Simulation summary

According to RPA@r²SCAN, SnInSb (space group P3m1) (remark: doubtful: it includes the strain energy of another functional's geometry) has an enthalpy of formation of 0.00 eV atom⁻¹.
At the PET-OMat-S (machine-learned potential) level, Al5TiRh4 (space group P4/mmm) shows a K_0 of 160 GPa.
At the r2SCAN level, CoIrNb (space group P6_3/mmc) (at 4 GPa) (remark: without LO-TO splitting) shows an ω_max(Γ) of 255 1/cm.
At the optB86b-vdW level, SrInN (space group P4/nmm) shows an average volume per atom of 20.7 Å³/atom.
According to PBEsol, W3Ti2 (space group R-3m) (+3% biaxial strain in the (0001) plane, other dimensions held) (remark: without LO-TO splitting) has an ω_max(Γ) of 252 1/cm.
According to PBEsol, ordered Ba0.75Sr0.25CaSb (space group Amm2) has a polycrystalline shear wave velocity of 2.216 km/s and a θ_D from elastic constants of 222.4 K.
According to LDA, Hf3WO8 (space group P-6m2) has a theoretical energy band gap of 0.00 eV.
According to r2SCAN, HfSiC2 (space group P3m1) (+1% uniaxial strain along [0001], other dimensions held) has a mean nearest-neighbor separation of 1.954 Å, a min. Hf–1NN distance of 2.084 Å and a longest Hf bond length in the first coordination shell of 2.243 Å.
According to LDA, TaNO (space group C2/m) has an average volume per atom of 13.1 Å³/atom. Experiment gives it a volume of 13.51 Å³/atom (diffraction).
According to PBEsol, Sc2SbAsO6 (space group R3m) has an average volume per atom of 14.5 Å³/atom.
At the HSE06 level, Sr2PdCuAs2 (space group P-6m2) shows an enthalpy of formation of -1.03 eV atom⁻¹.
According to PET-OMat-S (machine-learned potential), Ru2VZr (space group P4/mmm) has an average volume per atom of 15.6 Å³/atom.
At the r²SCAN-L level, Hg2Y (space group P6/mmm) shows a density of electronic states g(E) within roughly 0.2 eV on either side of the Fermi level of 0.626 states/eV per atom and a ⟨v_F⟩ of 5.920 10⁵ m/s.
According to r2SCAN, quaternary Heusler CoFeVSi has a theoretical energy band gap of 0.00 eV.
At the r2SCAN level, CaSiTeO6 (space group P-6c2) (+1.5% uniaxial strain along [0001]) shows an average volume per atom of 12.1 Å³/atom.
At the HISS+SOC level, AlB2-type zirconium diboride shows a theoretical energy band gap of 0.00 eV.